Compound  Symmetry  System  Theory  Remark  Calculated band gap [eV]  measured
Rb2AgI3  P-3m1  constrained to the K2AgI3 lattice  HSE06@PBE  -  3.62  -
Cs2LiInCl6  R-3m  -  mBJ  -  4.78  -
Ge3SiO8  C2/m  +1% uniaxial strain along [001]  DFT-r2SCAN  -  3.09  -
ScInGa2O6  R3  -  DFT-HSE06  -  4.20  -
In5P4As  Imm2  -  PBE+D3(BJ)  -  0.30  -
ZrGeN2  R-3m  -  PW91  doubtful: the gap is so narrow that the bands may be crossed or inverted  0.07  -
w-BN  P63mc  -  HSE06@PBE  -  6.60  BN (h-BN, P63/mmc): band gap = 5.9 eV (approximate)
PtCuAsS2  Cmc21  [010] axis strained by +2.4%, remaining dimensions unchanged  optB88-vdW  -  0.00  -
Li4HgGeO4  C2/m  -  revTPSS  -  0.00  -
ZnZrH6  R-3m  pressurized to 20 GPa  revPBE  -  0.00  -
TaNbO5  Pm  +2% uniaxial strain along [100]  HSE06@PBE  -  3.79  -
In2GaAlO6  R3  -  DFT-PBE  -  2.18  -
GaN  P-6m2  -  PBE+D3(BJ)  -  0.00  GaN (wurtzite, P63mc): band gap = 3.42 eV (300 K)
LaLuO3  P21/m  -  HSE06@PBE  -  5.86  LaLuO3 (perovskite, Pnma): optical gap = 5.6 eV
Cs2GeBrI5  I4mm  -  HSEsol  doubtful: the step to a band edge, which was taken from another method's bands, may not hold here  0.00  -
SrPbNb2O6  I-42m  -  r2SCAN+rVV10  -  0.00  -
Ti6InAlC2  P4/mmm  -  DFT-PBE  -  0.00  -
Ti6GaBSb  P-6  -  DFT-PBEsol  -  0.00  -
SrGa2Sn  P4/mmm  at 0.5 GPa  DFT-PBE  -  0.00  -
CoNiTe2  R-3m  -  DFT-PBE  -  0.00  -
wurtzite MgTe  -  input geometry: Cmc2_1, No. 36  GW (G0W0 from LDA)  -  3.58  band gap = 3.49 eV (β, wurtzite, direct)
SnSi3Ge4  P-4m2  +1.6% uniaxial strain along [001]  DFT-PBEsol  -  0.16  -
GeMoCSn  R3m  constrained to the GeVCSn lattice  r2SCAN+rVV10  -  0.00  -
SnGeO2  P4/nmm  -  PBE0@PBE  -  2.17  -
β-InSe  -  pressurized to 1 GPa  LAK  -  1.27  InSe (P63/mmc) at ambient pressure: band gap = 1.34 eV (12 K, photoluminescence)
WNiAl3  I4mm  pressurized to 7.5 GPa  DFT-PBE  -  0.00  -
GeSiO4  C2  -  HSE06@PBE  -  6.18  -
PdNiAg2  Pmmm  -  DFT-PBE  -  0.00  -
SnGePCl  -  freestanding sheet, +0.75% in-plane biaxial strain  rev-vdW-DF2  -  1.31  -
CdHgTe2  P3m1  uniaxial strain ε = +0.5% along [11-20]  WC  -  0.00  -
CdZn2Te3  P3m1  -  PBE+D3(BJ)  -  0.75  -
3C-SiC  F-43m  -  GW (G0W0 from LDA)  -  2.24  band gap = 2.3 eV (β, sphalerite, 298 K)